1. SrAu2Cd (R-3m): SevenNet-0 (machine-learned potential) cell volume per atom 25.9 Å^3/atom
2. Ti2BC (Amm2): r²SCAN electronic density of states near the Fermi level (within about 0.2 eV) 0.348 states/eV per atom, average Fermi velocity 4.517 10⁵ m/s
3. MgZnSe2 (R-3m): SG4 average electron effective mass 0.22 m0
4. HfO2 (C2/m): AM05 cell volume per atom 14.4 Å^3/atom; vs expt.: HfO2 (P21/c): volume = 11.53 Å³/atom (diffraction)
5. Y2ZrN3 (P-3m1), at 12 GPa: HSE12s calculated energy gap 0.00 eV
6. CdAgPt2In2 (P-4m2): PET-OMAD-S (machine-learned potential) (remark: without LO-TO splitting) highest-frequency Γ mode without LO–TO splitting 166 cm⁻¹
7. AuCuInGaSe4 (I-4): PBEsol elastic constant C44 24.96 GPa, maximum zone-centre vibrational frequency of the computational cell 237.3 cm⁻¹, Poisson's ratio νH in the Hill approximation 0.359, polycrystalline longitudinal sound velocity 3.751 km/s, speed of sound (shear waves, polycrystal) 1.759 km/s, Debye temperature ΘD from the average sound velocity 204.1 K
8. Ga2BiSbO8 (Cmmm): SevenNet-0 (machine-learned potential) bulk modulus B 150 GPa
9. Ta4RhCu (Cmmm): r²SCAN cell volume per atom 16.5 Å^3/atom
10. Sr2YNbO6 (C2/m): HSE06 calculated minimum direct band gap 4.920 eV; vs expt.: Sr2YNbO6 (P21/c): band gap = 3.9 eV (powder, diffuse reflectance)
11. NbTiMoS6 (P3m1): r2SCAN+rVV10 calculated energy gap 0.00 eV
12. HfTa3CN3 (P3m1): SevenNet-l3i5 (machine-learned potential) cell volume per atom 11.2 Å^3/atom
13. ordered Rb0.5Li0.5NaSe0.5S0.5 (Imm2): r²SCAN calculated density 2.590 g/cm³, mean nearest-neighbour (NN) spacing 2.704 Å, lattice parameter along the a axis 6.705 Å, b lattice parameter 6.730 Å, length of lattice vector c 14.18 Å, average distance from the Li site to its 9 nearest neighbors 3.541 Å
14. Ge2InSbSe5 (R3m): rVV10 E_form -0.30 eV atom⁻¹
15. Zr6ScGa2P3 (C2/m): r²SCAN (remark: without LO-TO splitting) highest-frequency Γ mode without LO–TO splitting 420 cm⁻¹
16. RhCu2Zn4 (I4/mmm): HSE06 electronic density of states near the Fermi level (within about 0.2 eV) 0.253 states/eV per atom
17. BaSrHf3O8 (Cm): r²SCAN calculated minimum direct band gap 4.894 eV
18. AuAg2Sn (P4/mmm): HSE06 cell volume per atom 19.1 Å^3/atom
19. ordered Si0.5Ge0.25Sn0.25 (Fmm2): PBEsol cell volume per atom 25.2 Å^3/atom
20. Pb2TeBr2 (R-3m): LDA cell volume per atom 32.5 Å^3/atom
21. Al2Ge2O7 (C2/m): PBEsol average electron effective mass 0.34 m0
22. MoRu7 (Fmm2): r²SCAN electron-phonon coupling constant λ 0.500, conduction-electron mean free path at 300 K 6.889 nm
23. ScSb3Se2Te4 (Pm): optB88-vdW (remark: doubtful: it includes the strain energy of another functional's geometry) E_form -0.50 eV atom⁻¹
24. MnP-type WP, +2% biaxial strain parallel to (010): PET-OMat-S (machine-learned potential) cell volume per atom 14.9 Å^3/atom; vs expt.: unstrained WP (Pnma): volume = 14.39 Å³/atom (diffraction)